Calculated properties

| compound | space group | functional | remark | result | experiment |
|---|---|---|---|---|---|
| NaCl-type ScS | - | PBEsol | - | theoretical energy band gap 0.00 eV | band gap = 0 eV (metallic, no gap) |
| SnGe2O6 | C2/m, no. 12 | HSE06 | - | theoretical energy band gap 3.71 eV | - |
| Sc3SnN | Pm-3m, no. 221 | linear response in PBEsol | - | electron-phonon coupling strength 0.36 | - |
| Ni2In3 | P-3m1, no. 164 | a learned potential, Reuss's bound at 300 K, on a structure that the potential relaxed and DFT didn't | - | Reuss bulk modulus at room temperature from a machine-learning interatomic potential 102 GPa | - |
| MgPt | Pm-3m, no. 221 | r²SCAN | - | atomic volume 15.4 Å^3/atom | - |
| Ni2PtCuN | P4/mmm, no. 123 | r²SCAN | the magnetic order is undecided | largest local moment 0.43 Bohr magnetons; magnetisation μ_0M 0.23 T; magnitude of the spin polarization at the Fermi level 41 %; E(lowest non-FM order) − E(FM) 4 meV per magnetic atom | - |
| IrSi2As3 | P21/m | r²SCAN | - | mass density 6.62 g/cm^3; formation energy with respect to competing phases 164 meV atom⁻¹; atomisation energy per atom 4.38 eV per atom; D(E_F) 0.07 per eV per atom | - |
| RhGaGe | F-43m, no. 216 | isotropic Eliashberg theory in PBEsol | - | superconducting critical temperature T_c from the isotropic Eliashberg equations 10.2 K | - |